compound	space group	case	functional	computed smallest direct gap [eV]	lab value
cubic gallium nitride	Fm-3m	in the AlN lattice	PBEsol	4.548	unstrained GaN (P63mc): band gap 3.34 eV
WMo3S7Se	P3m1	+1% biaxial strain in the (0001) plane	LDA (VWN)	1.093	-
trigonal ordered Ga₀.₅Al₀.₅N	P3m1	-2.25% strain applied along the [11-20] axis	PBE+SOC	3.073	-
monoclinic Zn₄HfSnO₈	P2/m	-	HSE06@PBE	3.197	-
tetragonal ordered PbZr₀.₅Ti₀.₅O₃	P4mm	-	HSE06	3.825	-
tin disulfide	-	two-dimensional (2D) nanosheet	GLLB-SC	3.117	-
PbTi2SnO6	P4/mmm	at 3 GPa	mBJ	1.647	-
orthorhombic calcium sulfate	Pmn2₁	-	HSE06@PBE	7.795	-
orthorhombic silver sulfide	Cmcm	-	LDA	0.804	Ag2S (P21/c): band gap 0.9 eV (300 K)
cubic aluminum antimonide	F-43m	-	GW (G0W0 from PBE)	2.331	smallest direct gap 2.22 eV (300 K, optical)
trigonal Cd₅MgS₅Se	P3m1	external pressure of 0.5 GPa	HSE06@PBE	1.793	-
SnZnSSe	-	two-dimensional (2D) nanosheet	HSE06	1.166	-
rhombohedral bismuth telluride	R-3m	(0001) biaxial strain, ε = -0.75%	HSE06@PBE	0.555	unstrained Bi2Te3 (R-3m): smallest direct gap 0.18 eV
β-gallium(II) sulfide	P6₃/mmc	-	GW (G0W0 from PBE)	2.664	smallest direct gap 2.8 eV (298 K, approximate one-photon absorption edge)
orthorhombic LiAg₃O₂	Ibam	(001) biaxial strain, ε = -1%	PBE	0.798	-
trigonal YAl₄BN₆	P3m1	-	HSE06@PBE	3.350	-